DFT results

Zr4P4S (I4/m, No. 87) by r²SCAN → solar absorptance of a flat surface 54 %, −Re(ε)/Im(ε) at a wavelength of 633 nm 0.00, reflectance (633 nm) 38 %
K4HgC16 (P-3m1) by PBEsol → mean atomic volume 18.9 Å³/atom
K2Ge2Si2O7 (P-3m1, No. 164) by r²SCAN → crystal density 3.39 g/cm³, decomposition energy ΔE_d (compound minus competing phases) -33 meV atom⁻¹, crystal binding energy relative to isolated atoms 5.35 eV/atom
Ta2O4ICl (Amm2, No. 38) by r2SCAN, of the electrons alone → real part of the refractive index 2.297, Δn 0.386
La2GeBr2 (R-3m) by r2SCAN+D4 → theoretical bandgap energy 0.66 eV
MgZrRhTl (F-43m, No. 216) by r2SCAN, of the electrons alone, at long wavelengths → Δn 0.000, real part of the refractive index 4.760
CaZn (Pm-3m, No. 221) by LDA → mean atomic volume 22.2 Å³/atom
MgPdAl2 (Fm-3m, No. 225) by r²SCAN → enthalpy of formation -0.31 eV/atom
Mg6SbPN2 (Fm-3m, No. 225) by r²SCAN → net magnetization 0.00 μB/atom
TiRh3H (Pm-3m, No. 221) by anisotropic Eliashberg theory in PBEsol → superconducting critical temperature T_c (anisotropic Migdal–Eliashberg) 0.0 K
γ-SnF2 by r2SCAN+rVV10 → mean atomic volume 17.4 Å³/atom [experiment: SnF2 (P212121): volume 18.11 Å³/atom (diffraction)]
Cs2Cd6As5 (I4/mmm, No. 139) by r²SCAN → enthalpy of formation -0.37 eV/atom
1T-TaSe2 by r²SCAN → rms electron velocity at the Fermi level 5.89 10⁵ m/s, r2SCAN mean in-plane plasma frequency ω_p,∥ 5.21 eV
Pd2Be2Ge (I4/mmm) by r²SCAN → net magnetization 0.00 μB/atom
perovskite NaZnF3 by r²SCAN → optical permittivity ε_opt 2.19, lowest optic-mode frequency ω_opt,min 72 cm^-1, highest Γ-point phonon frequency including LO–TO splitting 509 cm^-1, frequency ω for in-phase motion of sodium and its periodic copies 196 cm^-1
SrICl (Pnma, No. 62) by r²SCAN → enthalpy of formation -2.42 eV/atom
Cs2PtCl4F (P4/mmm, No. 123) by r2SCAN+rVV10 → theoretical Kane energy parameter of the lowest vertical band-to-band transition 0.00 eV
LiSrN (Pnma) by HSE06 → theoretical bandgap energy 1.65 eV
Zr3GeO8 (I-42m, No. 121) by DD-r2SCANH with spin-orbit coupling → theoretical bandgap energy 6.48 eV
LiTlBi2 (P4/mmm, No. 123) by r2SCAN+rVV10 → enthalpy of formation -0.14 eV/atom
AuBO3 (C2/m) by r²SCAN → theoretical min. direct gap 0.63 eV
TaI2BrF6 (P1, No. 1) by r2SCAN+D4 → net magnetization 0.00 μB/atom
LiBaAuSb2 (P4/nmm, No. 129) by r²SCAN → mean atomic volume 27.0 Å³/atom
Ba3WO6 (R-3, No. 148) by r²SCAN → theoretical bandgap energy 3.29 eV